Simulation summary

tetragonal Ta$_5$Cu in P4/mmm, No. 123; DFT-LDA; density of states N(E) averaged over approximately E$_F$ ± 0.2 eV 0.969 states/eV per atom
eta-Ti$_3$N$_2$; GGA-PBEsol; bulk resistivity at room temperature 52.2 μΩ cm
rhombohedral Na$_2$MnSnI$_6$ in R3, No. 146; HSE; volume 37.8 Å³/atom
tetradymite-type Sb$_2$SeTe$_2$ in R$\bar{3}$m, No. 166, at a pressure of 4 GPa; PBEsol+D3(BJ)-ATM; min. optical phonon freq. at Γ (imag. as negative) 61.42 cm^-1
orthorhombic In$_2$Ga$_3$P$_3$TeSe$_2$ in Pmm2, No. 25; r²SCAN; average distance between Te and its 2 nearest neighbours 2.721 angstrom
NaKInGaF6 in F-43m, +1.5% shear strain between [001] and [110]; GGA-PBEsol; elastic strain energy 0.109 meV per atom; shearing stress (τ) 0.165 GPa
rhombohedral ScNi in R$\bar{3}$m, No. 166; GGA-PBEsol; volume 15.2 Å³/atom [experiment: ScNi (Pm-3m): volume = 15.94 Å³/atom (diffraction)]
rhombohedral In$_2$NAs in R3m, No. 160; GGA-PBEsol; density of states N(E) averaged over approximately E$_F$ ± 0.2 eV 0.181 states/eV per atom; average band velocity magnitude at E$_F$ 4.128 10⁵ m/s; Drude plasma energy ħω_p averaged over directions 2.147 eV; in-plane Drude plasma frequency 2.379 eV; intraband plasma energy for polarisation parallel to the c axis 1.585 eV; direction-averaged resistivity scaling figure of merit (ρ$_{0λ}$) 49.71 10⁻¹⁶ Ω m²
SO2 in C2/c; rVV10; volume 14.0 Å³/atom [experiment: SO2 (Aea2): volume = 18.45 Å³/atom (143 K, diffraction)]
YScCTe in P63mc; r²SCAN; volume 20.4 Å³/atom
cubic AuRhCuZn in F$\bar{4}$3m, No. 216; GGA-PBEsol; bulk resistivity at room temperature 3.5 μΩ cm
hexagonal Ta$_4$Ru$_3$ in P6/mmm, No. 191; TPSS; density of states N(E) averaged over approximately E$_F$ ± 0.2 eV 1.516 states/eV per atom
cubic Co$_3$Ga in Fm$\bar{3}$m, No. 225; PBEsol+DMFT; largest long-lived d-shell local moment in the paramagnetic state 1.653 μB; highest instantaneous on-site magnetic moment of the d electrons 1.893 μB; quasiparticle mass enhancement 6.436
rhombohedral ZrGe$_4$SiN$_8$ in R3m, No. 160; PET-OMat-S (machine-learned potential); bulk modulus 194 GPa
hexagonal BaSi$_2$ in P6/mmm, No. 191, +0.5% uniaxial deformation along [11$\bar{2}$0]; MACE-MPA-0 (machine-learned potential); volume 25.7 Å³/atom [experiment: unstrained BaSi2 (P6/mmm): volume = 26.87 Å³/atom (diffraction)]
rhombohedral ZnSnCl$_6$ in R$\bar{3}$, No. 148; r²SCAN (remark: without LO-TO splitting); top zone-centre optical mode 314 cm^-1
monoclinic RbSnInBr$_4$Cl$_2$ in C2, No. 5, -2.4% biaxial strain parallel to (001); PET-OMat-S (machine-learned potential); elastic strain energy 3.543 meV per atom; avg. in-plane stress (+ = tension) -0.592 GPa
orthorhombic Ga$_2$B$_4$N$_3$P$_3$ in C222, No. 21; WC; calculated min. direct gap 0.418 eV
anti-rutile Ti$_2$N, uniaxial [110] strain of +1.5%, laterally clamped; WC; density of states N(E) averaged over approximately E$_F$ ± 0.2 eV 0.500 states/eV per atom
SrZrN2 in R-3m, +2.4% biaxial strain in the (0001) plane; HSE; ε$_{zz}$ (z normal to the (0001) plane) -0.952 %
tetragonal K$_2$InF$_5$ in P4/mmm, No. 123; r²SCAN; conduction-band effective mass 0.64 mₑ
tetragonal WRuIr$_2$ in P4/mmm, No. 123; RPA@r2SCAN; formation energy from the elements -0.29 eV atom⁻¹
orthorhombic Fe$_3$PtMn$_2$ in Cmmm, No. 65; MACE-MPA-0 (machine-learned potential); formation energy from the elements -0.03 eV atom⁻¹
orthorhombic Al$_5$Sb$_3$Se$_3$ in Pmm2, No. 25; HSEsol; calculated bandgap 1.41 eV
tetragonal LaAg$_2$Ga$_2$ in I4/mmm, No. 139; DFT-LDA; density of states N(E) averaged over approximately E$_F$ ± 0.2 eV 0.546 states/eV per atom
orthorhombic Ni$_2$AuCu in Cmmm, No. 65; r²SCAN; density 12.38 g/cm^3; average nearest-neighbor distance 2.594 angstrom; a 5.187 angstrom; unit-cell parameter b 7.207 angstrom; c-axis lattice parameter 2.711 angstrom; mean bond length between the Cu site and its 12 nearest neighbours 2.618 angstrom
monoclinic LuBrI$_2$ in P2$_1$/m, No. 11, (010) biaxial strain, ε$_∥$ = +1.5%, ε$_⊥$ = 0; rVV10; elastic strain energy 1.310 meV per atom; avg. in-plane stress (+ = tension) 0.386 GPa
monoclinic In$_3$Al$_3$GaSbAs$_6$ in Cm, No. 8; SevenNet-l3i5 (machine-learned potential); volume 26.9 Å³/atom
tetragonal V$_2$Ru$_3$Zn in P4/mmm, No. 123; PET-OMAD-S (machine-learned potential); min. optical phonon freq. at Γ (imag. as negative) 115.2 cm^-1
rhombohedral Na$_4$BaP$_2$ in R$\bar{3}$m, No. 166; GGA-PBEsol (remark: without LO-TO splitting); top zone-centre optical mode 244 cm^-1
cubic Cs$_2$RbPF$_6$ in Fm$\bar{3}$m, No. 225; r²SCAN; formation energy from the elements -2.59 eV atom⁻¹
orthorhombic YGaAlAs$_3$ in C222$_1$, No. 20; GGA-PBEsol; formation energy from the elements -0.46 eV atom⁻¹